gallium (space group Cmce, No. 64), ε_biax = -3.6% in the (001) plane, all other strains zero
functional: DFT (PBEsol)
density of states within about 0.2 eV of the Fermi level: 0.180 states/eV per atom
energy relative to the unstrained cell: 25.84 meV/atom
mean in-plane stress, positive in tension: -6.555 GPa

Ga3Al3P2N4 (space group Cm), on the lattice of Ga3Al3As2N4
functional: DFT (PBEsol)
mean distance to the nearest neighbour: 2.020 Å
mean distance from the P site to its 4 nearest neighbours: 2.360 Å

Pt3PdSi4 (space group Pm, No. 6), under biaxial strain of +2.25% in the (010) plane
functional: DFT-LDA
remark: doubtful
energy relative to the unstrained cell: 9.532 meV/atom

HfZrTa2O8 (space group C222, No. 21)
functional: CHGNet 0.3.0 (machine-learned potential)
lowest optical phonon at the zone centre (negative if imaginary): 52.10 cm⁻¹

Sc2RuFeO6 (space group R3)
functional: HSE06 hybrid DFT
remark: doubtful
computed band gap: 0.00 eV

HfZrTi2O8 (space group Pmm2, No. 25)
functional: MACE-MPA-0+D3(BJ) (machine-learned potential)
energy of formation: -3.33 eV/atom

CaIn2C2 (space group P2/m, No. 10)
functional: r2SCAN+rVV10
energy of formation: 0.74 eV/atom

Cu2InAl3 (space group Fmm2, No. 42)
functional: vdW-DF
density of states within about 0.2 eV of the Fermi level: 0.380 states/eV per atom

VCo2Ge (space group Fm-3m, No. 225), at p = 8 GPa
functional: DFT-LDA
density of states within about 0.2 eV of the Fermi level: 1.367 states/eV per atom
mean Fermi velocity: 1.662 10⁵ m/s
spin polarisation near the Fermi level: -17.27 %
largest spin moment on one atom: 0.786 μB

Cd2SeTe (space group R3m, No. 160), lattice fixed to that of Hg2SeTe
functional: HSE03
computed smallest direct gap: 0.885 eV

PbCdSeTe (space group R3m, No. 160)
functional: r2SCAN+rVV10+SOC
computed smallest direct gap: 0.679 eV

KSc2AgTe4 (space group P2/m, No. 10)
functional: DFT (PBEsol)
volume: 28.2 Å³/atom

Ti3W3Al2C4 (space group P-3m1, No. 164)
functional: DFT (PBE)
energy of formation: -0.51 eV/atom

Cu2PbO2 (space group C2/c, No. 15)
functional: r2SCAN meta-GGA
remark: doubtful: it includes the strain energy of another functional's geometry
energy of formation: -0.77 eV/atom

InAlSb2 (space group R3m, No. 160), at p = 8 GPa
functional: DFT (PBEsol)
lattice constant a: 4.295 Å
lattice constant c: 21.06 Å
density: 5.705 g/cm³
mean distance to the nearest neighbour: 2.595 Å

elpasolite Cs2LiYCl6 (space group Fm-3m)
functional: vdW-DF-C09
volume: 27.6 Å³/atom
experimental value: volume = 28.82 Å³/atom (diffraction)

δ′-niobium nitride
functional: r2SCAN meta-GGA
volume: 10.7 Å³/atom
experimental value: volume = 10.55 Å³/atom (diffraction)

LaHg5 (space group P6/mmm, No. 191)
functional: r2SCAN meta-GGA
density of states within about 0.2 eV of the Fermi level: 0.418 states/eV per atom

GeSi9C2 (space group Cm, No. 8), under biaxial strain of +3% in the (010) plane
functional: r2SCAN meta-GGA
density of states within about 0.4 eV of the Fermi level: 0.106 states/eV per atom
energy relative to the unstrained cell: 23.69 meV/atom
mean in-plane stress, positive in tension: 7.366 GPa

nickel disilicide (space group P-3m1, No. 164)
functional: DFT (PBEsol)
density of states within about 0.2 eV of the Fermi level: 0.288 states/eV per atom
mean Fermi velocity: 9.797 10⁵ m/s

InGa3P4 (space group P-4m2, No. 115)
functional: GFN1-xTB (tight binding)
volume: 23.2 Å³/atom

hexagonal pentatitanium trisilicide
functional: PET-OMAD-S (machine-learned potential)
volume: 15.0 Å³/atom
experimental value: volume = 15.57 Å³/atom (diffraction)

SbGa2AlP4 (space group P-4m2, No. 115)
functional: DFT (PBEsol)
density of states at the Fermi level: 0.444 states/eV per atom

RbMnMo2O8 (space group C2/m)
functional: r2SCAN meta-GGA
largest spin moment on one atom: 3.690 μB